Q: What does DFT-HSE06 give for tetragonal spinel CuCr2O4?
A: The atomic volume is 10.1 Å^3/atom.
Measurements on it find a volume of 10.13 Å³/atom (295 K, diffraction).